S<sub>8</sub>Ta<sub>4</sub>Zr in P6<sub>3</sub>/mmc by r²SCAN => zirconium 4d occupation number per atom 2.7, tantalum 5d occupation number per atom 4.0, sulfur 3p occupation number per atom 4.5, sulfur 3p band centre (filled states only, Fermi level at zero) -4.72 eV
Hg<sub>2</sub>IrO<sub>6</sub>Rb<sub>2</sub> in P-1 by r²SCAN => mean Rb Bader volume 24.9 Å^3, mean Hg Bader volume 21.7 Å^3, mean Ir Bader volume 10.9 Å^3, mean O Bader volume 14.4 Å^3
ScFeP in P-62m by r²SCAN => shortest Fe–P bond length 2.37 Å, shortest Sc–P bond length 2.63 Å
Al<sub>4</sub>Ru<sub>5</sub>Zr in P4/mmm by r²SCAN => density of states at the Fermi energy 0.75 per eV per atom
K<sub>2</sub>(HCO<sub>3</sub>)F·H<sub>2</sub>O in P2<sub>1</sub>/m by r²SCAN => mean atomic volume 12.7 A^3/atom [experimental value: volume = 12.69 Å³/atom (173 K, diffraction)]
Mg3Pd2Sn2 in C2/m by r²SCAN => mean atomic volume 19.5 A^3/atom
YPt2Al in P63/mmc by r²SCAN => N_4d(E<sub>F</sub>) of Y in states/(eV·Y atom) 0.61, N_5d(E<sub>F</sub>) of Pt in states/(eV·Pt atom) 0.16, N_3p(E<sub>F</sub>) of Al in states/(eV·Al atom) 0.62
Ta6GaAl in R-3 by r²SCAN => ε′(633 nm) 2.4, imaginary permittivity ε″ at 633 nm 27
ordered KBr<sub>0.5</sub>Cl<sub>0.5</sub> in R-3m by r²SCAN+rVV10 => m<sub>e</sub>* (DOS) 0.41 m₀, effective DOS N<sub>c</sub> (T = 300 K) 6.6e+18 per cm³, CB1–CB2 separation 1.99 eV, effective mass of holes 4.0 m₀, valence band DOS mass 6.4 m₀, 300 K effective density of valence-band states N<sub>V</sub> 4e+20 per cm³
C<sub>9</sub>H<sub>10</sub>O<sub>4</sub> in P1 by r²SCAN+rVV10 => E<sub>form</sub> -0.40 eV/atom
Pb8Zr5Ti3O24 in Pm by r²SCAN => effective electron mass in the a direction 2.3 m₀, effective mass of electrons along the crystallographic b axis 3.1 m₀
ordered ZnTe<sub>0.2</sub>Se<sub>0.8</sub> in R3m by r²SCAN + spin-orbit coupling => hole-band spin splitting 0.00 meV, conduction band spin-splitting energy 0.00 meV, conduction-band spin-splitting coefficient α 0.07 eV Å